First-principles data

With DFT (r2SCAN), we obtain for Al1 C1 Mo1 Nb1 in P$\bar{6}$m2, hexagonal a formation energy of -0.41 eV per atom.
With SevenNet-0 (machine-learned potential), we obtain for ordered Hf$_{0.5}$Zr$_{0.5}$N in P4/nmm, tetragonal a formation energy of -1.75 eV per atom.
Calculations on B1 C2 Sc2 in I4/mmm, tetragonal with DFT-PBEsol yield a formation energy of -0.63 eV per atom.
Calculations on Heusler YCu$_{2}$In in Fm$\bar{3}$m, cubic with DFT (r2SCAN) (remark: doubtful: it includes the strain energy of another functional's geometry) yield a formation energy of -0.37 eV per atom.
Calculations on Ag3 Fe1 in Pm$\bar{3}$m, cubic with DFT-PBEsol (remark: not the ground state) yield a formation energy of 0.39 eV per atom.
Calculations on Mo1 Pd3 in I4/mmm, tetragonal with DFT-PBEsol yield a formation energy of -0.09 eV per atom.
Calculations on AgCuAl in F-43m with DFT (LDA) yield a formation energy of 0.08 eV per atom.
With DFT-PBEsol, we obtain for Se2 Sn3 Te1 in P$\bar{3}$m1, trigonal a formation energy of -0.39 eV per atom.
With DFT-PBEsol, we obtain for TiTa2NbC4 in I-4m2 a formation energy of -0.77 eV per atom.
With DFT-PBEsol, we obtain for B6 Mo2 Nb1 in R$\bar{3}$m, rhombohedral a formation energy of -0.50 eV per atom.
With DFT (LDA), we obtain for F6 Pd1 Rb2 in Fm$\bar{3}$m, cubic a formation energy of -2.44 eV per atom.
Calculations on B1 TiC with RPBE yield a formation energy of -0.87 eV per atom. Experimentally, it has a formation enthalpy of -179.6 kJ/mol (B1, 298 K).
Calculations on B1 P1 in P$\bar{6}$m2, hexagonal with PET-OMat-S (machine-learned potential) yield a formation energy of 0.90 eV per atom. As measured, B1 P1 (F-43m) has a formation enthalpy of -115.5 kJ/mol, or -0.5984 eV/atom (298 K, fluorine combustion calorimetry).
With DFT (LDA), we obtain for TiWMoAl in F-43m a formation energy of -0.14 eV per atom.
With DFT-PBE, we obtain for cubic RbZnF$_{3}$ a formation energy of -2.56 eV per atom.
Calculations on In1 Te1 in Fm$\bar{3}$m, cubic with AM05 yield a formation energy of -0.31 eV per atom. In the lab, In1 Te1 (I4/mcm) shows a formation enthalpy of -17.2 kcal/mol (298 K).
Calculations on Ag1 Ru3 in I4/mmm, tetragonal with DFT-PBEsol yield a formation energy of 0.54 eV per atom.
Calculations on InB2P3 in I-4m2 with PET-OMAD-S (machine-learned potential) yield a formation energy of -0.07 eV per atom.
Calculations on Al2 Co1 Cu1 in Fm$\bar{3}$m, cubic with DFT-PBEsol yield a formation energy of -0.38 eV per atom.
Calculations on CsCl-type RhIn in Pm-3m with DFT (r2SCAN) yield a formation energy of -0.51 eV per atom.
With PET-OMat-S (machine-learned potential), we obtain for Zr3HfN4 in Cmmm a formation energy of -1.82 eV per atom.
With DFT (r2SCAN), we obtain for CaCuS2 in P4/mmm a formation energy of -1.19 eV per atom.
Calculations on C2 Ti1 V1 in R$\bar{3}$m, rhombohedral with DFT (r2SCAN) yield a formation energy of -0.83 eV per atom.
With PET-MAD-S 1.6 (machine-learned potential), we obtain for Al2 As1 Ga1 P2 in P3m1, trigonal a formation energy of -0.63 eV per atom.
Calculations on Sn2CuIn in P-6m2 with DFT-PBE (remark: doubtful: it includes the strain energy of another functional's geometry) yield a formation energy of 0.17 eV per atom.
Calculations on C3 Ta1 Ti2 in P$\bar{3}$m1, trigonal with SevenNet-0 (machine-learned potential) yield a formation energy of -0.87 eV per atom.
Calculations on Au2BiSn in P-6m2 with AM05 yield a formation energy of -0.10 eV per atom.
With DFT (r2SCAN), we obtain for Ge2 Ta1 Ti1 in Pmmm, orthorhombic a formation energy of -0.17 eV per atom.
Calculations on CsCl-type NiAl with DFT-PBE yield a formation energy of -0.67 eV per atom. In experiments on it, the formation enthalpy is -118 kJ/mol, or -0.611 eV/atom.
With DFT (r2SCAN), we obtain for ε-HfH2 in I4/mmm a formation energy of -0.53 eV per atom. In the lab, HfH2 (I4/mmm) shows a formation enthalpy of -132.7 kJ/mol.
With DFT-PBE, we obtain for HfTiN2 in P4/nmm (2 + 2 superlattice) a formation energy of -1.73 eV per atom.
With DFT-PBEsol, we obtain for ordered Ga$_{0.25}$Al$_{0.75}$As in P$\bar{4}$3m, cubic a formation energy of -0.40 eV per atom.